Compound	Symmetry	Method	V/N [Å^3/atom]	observed
In2PAs	Cm, No. 8	HSE06	27.0	-
RaCa2Sb2	P-3m1, No. 164	PBEsol	39.0	-
ZnTe	P-1, No. 2	bond-order (force field)	34.6	ZnTe (F-43m): volume 28.22 Å³/atom (diffraction)
LaScNi4	P6/mmm, No. 191	PET-OMat-S (machine-learned potential)	16.9	-
Cs4Pd2TeSe3	Pm, No. 6	MACE-MPA-0 (machine-learned potential)	35.3	-
Cs2WBr6	Fm-3m, No. 225	PBEsol	32.5	volume 34.34 Å³/atom (diffraction)
CaLaPd2P2	C2/m, No. 12	PBEsol	19.8	-
NaLuS2	R-3m	PET-OMAD-S (machine-learned potential)	21.2	volume 21.69 Å³/atom (300 K, diffraction)
Nb3WNi4Ge4	Pm, No. 6	HSE06	13.8	-
KMgSbBr6	P312, No. 149	PET-OMat-S (machine-learned potential)	36.5	-
In5GaAs2Sb4	C2, No. 5	PET-MAD-S 1.6+D3(BJ) (machine-learned potential)	31.0	-
Y3Pt	Pnma, No. 62	PBEsol	26.6	-
MnVB6	Cm, No. 8	MACE-MPA-0 (machine-learned potential)	7.5	-
In5P4As	I-4, No. 82	r2SCAN	26.3	-
Sc2IrNi3	R-3m, No. 166	LDA	13.5	-
Pd5Se2	C2/c, No. 15	r2SCAN	16.4	-
Fr4Na3AgS4	C2/m	PBEsol	34.6	-
TiPt5P	P4/mmm, No. 123	MACE-MPA-0 (machine-learned potential)	15.4	-
Mg2Zn2Te3Se	Pm, No. 6	r2SCAN	29.3	-
RbHgF2Br	P2_1/m, No. 11	PBEsol	25.8	-
α-WO3	P4/nmm, No. 129	PET-OMAD-S (machine-learned potential)	13.9	volume 13.83 Å³/atom (diffraction)
CoPS	Pca2_1, No. 29	SevenNet-0 (machine-learned potential)	13.4	-
Al5P2AsSb2	R3m	PBEsol	24.3	-
Mg4Se3S	R3m	PET-MAD-S 1.6 (machine-learned potential)	32.0	-